DFT results

r²SCAN predicts that TaVSe5 (I4mm) (remark: doubtful: it includes the strain energy of another functional's geometry) has a heat of formation of -0.3 eV atom⁻¹.

When TiO2 (P42/mnm) is measured, the volume is 10.41 Å³/atom (diffraction). PET-OMat-S (machine-learned potential) gives TiO2 (P4_2/nmc) a cell volume per atom of 10 Å³ per atom.

PBEsol gives MgZnSe2 (P3m1) (remark: without LO-TO splitting) a maximum zone-center phonon frequency (no LO-TO splitting) of 292 cm^-1.

PBE predicts that CdAlInTe4 (I-4) has a calculated E_gap of 1.4 eV.

r²SCAN predicts that HgZn2SeTe2 (P3m1) (remark: without LO-TO splitting) has a maximum zone-center phonon frequency (no LO-TO splitting) of 214 cm^-1.

Experiment gives AlCo (Pm-3m) a density of 6.1 g/cm³. PBE gives AlCo (R-3m) a crystal density of 5.762 g/cm3, a ⟨dNN⟩ of 2.495 Å, a lattice parameter a of 2.714 Å, a c-axis length of 11.65 Å and a mean distance between the cobalt site and the 12 closest atoms of 2.604 Å.

EAM (force field) gives AuAg7 (Pmm2) (remark: without LO-TO splitting) a maximum zone-center phonon frequency (no LO-TO splitting) of 167 cm^-1.

PBEsol predicts that Cu2AuIn (F-43m) (pressure: 8 GPa) has a cell volume per atom of 15 Å³ per atom.